First-principles data

We ran hybrid DFT (HSE06) on CuScS$_2$ in P3m1 and found that its theoretical E$_g$ is 1.89 eV. When it is measured, the band gap is 2.05 eV (powder, diffuse reflection spectroscopy). We ran PBE0 on Sr16Hf7PoO32 in P-1 (no spin) and found that its theoretical E$_g$ is 4.43 eV. When Pb$_2$Sc$_5$Zr$_2$N$_6$(0001) surface in P6$_3$/mmc is calculated with r²SCAN+rVV10, the electron work function is 4.69 eV. When SrCaCuO2I2 in Cmcm is calculated with r²SCAN+U+rVV10, the bulk modulus is 38 GPa. We ran r²SCAN+rVV10 on K$_2$CdTe$_2$ in Ibam and found that its net magnetization is 0.00 μ_B/atom. When CaLaGaO$_4$(010) surface in Pnma is calculated with DFT (r2SCAN), the E$_{surf}$ is 1.24 J/m2. We ran DFT (r2SCAN) on MgRh$_2$Ga in Fm$\bar{3}$m and found that its modulus of rigidity (G) is 93 GPa and its E is 236 GPa. When HfZr$_2$N$_3$(112) surface in I4/mmm is calculated with r²SCAN+rVV10, the E$_{surf}$ is 2.39 J/m2. We ran r²SCAN+rVV10 on CsMgScSe2S in P21/m and found that its net magnetization is 0.00 μ_B/atom. When As on Se's site in Sr3CaSe4 in Cmmm is calculated with r²SCAN+rVV10, against HSE06's band edges, the donor level below the CBM is 2.78 eV, the dopant acceptor level above the VBM is 1.18 eV and the trap depth of the deepest defect level, relative to the nearest band edge is 1.18 eV. We ran r²SCAN+rVV10 on SnSe in Cmcm and found that its mean atomic volume is 27.2 Å³ per atom. Measurements on SnSe (Fm-3m) find a volume of 27.27 Å³/atom (diffraction). We ran r²SCAN+rVV10 on ordered Hg$_{0.5}$Cd$_{0.5}$S in I$\bar{4}$2d and found that its D$_{calc}$ is 6.19 g/cm^3, its decomposition energy ΔE$_d$ (compound minus competing phases) is 26 meV atom⁻¹ and its cohesive energy is 2.54 eV per atom. When MnFeCo$_3$Si in P3m1 is calculated with DFT (r2SCAN), the mean atomic volume is 11.1 Å³ per atom. When ScHf$_8$TiN$_{12}$ in C2/m is calculated with DFT (r2SCAN), the D$_{calc}$ is 10.46 g/cm^3, the decomposition energy ΔE$_d$ (compound minus competing phases) is 36 meV atom⁻¹, the cohesive energy is 7.22 eV per atom and the DOS at E$_F$ is 0.20 per eV per atom. We ran r²SCAN+rVV10 on SrY$_3$O$_5$ in Cmcm and found that its surface energy of the most stable facet and termination is 0.90 J/m2. We ran DFT (r2SCAN) on Zn$_4$Al$_6$S$_{13}$ in I$\bar{4}$3m and found that its net magnetization is 0.00 μ_B/atom.